With DFT (PBEsol), we obtain for HfTa₂SiC₄ in P3m1 a heat of formation of 0.0 eV atom⁻¹.

Calculations on ZnHg₂MgTe₄ in R3m with TM yield a calculated Eg of 0.4 eV.

Calculations on PbCdCl₆ in R-3 with mBEEF yield a CBM effective mass of 0.65 m_0.

With rev-vdW-DF2, we obtain for ReTe₂Cl₁₂ in P-1 (-2.4% uniaxial strain along [001]) a calculated Eg of 0.6 eV.

With PBEsol+SOC, we obtain for Cu₃Pt₄Co in I4/mmm a calculated Eg of 0.0 eV.

With PET-OMat-S+D3(BJ) (machine-learned potential), we obtain for gallium(III) sulfide in I4₁md (-1% uniaxial strain along [001]) a volume per atom of 24 Å^3/atom. Experiment gives unstrained Ga2S3 (Cc) a volume of 21.34 Å³/atom (294 K, diffraction).

With PET-OMAD-S+D3(BJ) (machine-learned potential), we obtain for C₂N₄O₄S₃ in C2/c (at 4.5 GPa) a volume per atom of 12 Å^3/atom. Experiment gives C2N4O4S3 (C2/c) at ambient pressure a volume of 15.61 Å³/atom (293 K, diffraction).

With DFT-LDA, we obtain for molybdenum diselenide in P-6m2 (at 1.5 GPa) a direction-averaged hole mass mh (harmonic mean) of 1.282 m_0 and a median energy of optical transitions of 3.743 eV. In experiments on MoSe2 (P63/mmc), the hole mass is 0.6 m_e (monolayer, 80 K, micro-ARPES).

Calculations on rock-salt YP in Fm-3m with r2SCAN meta-GGA yield a theoretical density of 4.341 g/cm3, a mean distance to the closest neighbouring atom of 2.841 Å, a unit-cell parameter a of 5.682 Å and an avg. NN distance at the P site (6 neighbors) of 2.841 Å. Experiment gives it a density of 4.32 g/cm³ (X-ray) and a = 5.662 Å (diffraction).

Calculations on Cu2CrSe4 in I-42m (+2% uniaxial strain along [001]) with r2SCANh yield a calculated Eg of 0.8 eV.

Calculations on Zr5Ru4In in P4/mmm with DFT (PBEsol) yield a volume per atom of 18 Å^3/atom.

With HSE06 hybrid DFT, we obtain for RuAsSe in P2₁/c a volume per atom of 17 Å^3/atom.